DFT results

compound	symmetry	system	experimental value	functional	remark	result
Ba4Cu2Au	P1	ordered P1 structure	-	BEEF-vdW	doubtful: it includes the strain energy of another functional's geometry	E_form -0.23 eV/atom
C4H4I2HgN2	C2/c	-	-	MS-PBEl	-	average electron effective mass 0.65 m0
Hf2TaVS8	P3m1	-	-	rVV10	-	DOS within ~0.4 eV of E_F 0.387 states/eV per atom; spin polarisation near the Fermi level 47.79 %; maximum spin magnetic moment on a single atom 1.155 Bohr magnetons
Ti2NbAl9	C2/m	biaxial ε_∥ = +3%, (001) plane	-	TPSS	-	theoretical band gap E_g 0.00 eV
FePd	Pm-3m	-	Fe0.5Pd0.5 (alloy, Fm-3m): saturation moment per atom 1.586 μB	r2SCAN meta-GGA	not the ground state	magnetic moment per atom 1.76 μB/atom
Mo2ZnC	R-3m	-	-	DFT (PBEsol)	-	theoretical band gap E_g 0.00 eV
hcp Fe	P63/mmc	-	Fe (Im-3m): shear modulus 81 GPa (industrial pure iron), Young's modulus 197 GPa (refined iron)	SevenNet-0 (machine-learned potential)	-	arithmetic mean of the Voigt and Reuss shear moduli 69.59 GPa; E_Hill 183.9 GPa; C11 251.0 GPa; C12 163.6 GPa; C13 105.0 GPa; C33 298.1 GPa
BeZnHg4S2Se4	Cm	-	-	HSE06 hybrid DFT	-	theoretical smallest direct gap 1.037 eV